Calculated properties

Na4Pd2O in No. 129 / DFT-r2SCAN / incompressibility 57 GPa
Y2O3 in No. 167, temperature: 300 / DFT-HSE06 / HSE06 lattice thermal conductivity κ_lat in the c direction at 300 K from the phonon Boltzmann equation 12.50 W m⁻¹ K⁻¹ [measured: Y2O3 (Ia-3): thermal conductivity = 13 W/(m K) (ceramic, 298 K, laser flash)]
LiSnMoF6 in No. 163 / r2SCAN+U / incompressibility 60 GPa
Rh2Si (100) surface in No. 225 / DFT-r2SCAN / specific surface energy 2.17 J m-2
Ta2Ru4CdSn in No. 123 / r2SCAN+rVV10 / calculated density 13.24 g/cm^3 / signed distance to the hull of all other phases (positive above) -43 meV per atom / cohesive energy 6.39 eV atom⁻¹
Cu2MgHfO4 in P2/m / r2SCAN, Reuss's bound at 300 K / Reuss bulk modulus KR at 300 K (r2SCAN) 125.8 GPa
Li3Hf3Ta2Co5Ge5 in No. 5 / r2SCAN+rVV10 / magnetic moment per atom 0.00 μ_B/atom
ordered Hf0.5Zr0.5B2 in No. 191 / DFT-r2SCAN / G-modulus 247 GPa / Young's modulus of elasticity 557 GPa [measured: Hf0.5Zr0.5B2 (alloy, P6/mmm): Young's modulus = 528.2 GPa (98% dense, micro-indentation)]